Computed values

Crystal; Space group; Case; Theory; Volume [Å³ per atom]; measured
alpha-tetrathiafulvalene (C6H4S4); P21/c; -; r2SCAN+D4; 13.7; volume = 14.38 Å³/atom (290 K, diffraction)
Sc8BiSbTe6; Fmm2; +2% [010] uniaxial strain; SevenNet-0 (machine-learned potential); 26.0; -
Hf5Ir; C2/m; -; GGA-PBEsol; 19.9; -
As2Se3; P-3m1; -; r2SCAN+D3(BJ); 23.2; As2Se3 (P21/c): volume = 25.93 Å³/atom (diffraction)
FeIr3Ga2; P4/mmm; (110)-plane biaxial strain: +1%; GGA-PBEsol; 13.7; -
LuBiO2; R-3m; -0.75% [0001] uniaxial strain; GGA-PBEsol; 17.3; -
V4PbC2As; P-6m2; -; PET-OMat-S (machine-learned potential); 13.2; -
ZrAl2; P6_222; -; MS-B86bl; 19.3; -
KAgHgS2; C2/m; (010)-plane biaxial strain: +1.5%; HSE; 28.7; -
Cu3HgZn; C2/c; -; r²SCAN; 13.8; -
Hf2Ge; I4/mcm; +0.8% biaxial strain in the (110) plane; GGA-PBEsol; 19.0; -
WIr2Co; Ama2; -; r²SCAN; 13.7; -
MgIn2Ga; I-4m2; -; GGA-PBEsol; 22.0; -
BaSrCa2Sb2O; I4mm; -; SevenNet-l3i5 (machine-learned potential); 29.5; -
Pb3Zn2Te5; R-3m; -; r²SCAN; 30.0; -
InPd6Te; P4/mmm; -; HSE; 16.2; -
Rb2GeCl4; C2/m; -; HSE; 30.4; -
Ta8Mo; I4/mmm; -; SevenNet-l3i5 (machine-learned potential); 18.0; -
Pb5Se2S2Te; Immm; -; HSE; 29.3; -
BeO; P4_2/mnm; (100)-plane biaxial strain: +2%; PET-MAD-S 1.6+D3(BJ) (machine-learned potential); 7.2; unstrained BeO (P42/mnm): volume = 6.97 Å³/atom (diffraction)
InGaCuO4; R3m; -; MACE-MPA-0 (machine-learned potential); 12.0; -
CdHgZn2S4; Aem2; -; HSE; 22.7; -
Ac2HfN2Se2; I4/mmm; -; revTPSS; 21.2; -
Sr2Cu2MgO2Se2; I4/mmm; at 8 GPa; PET-OMat-S (machine-learned potential); 15.6; -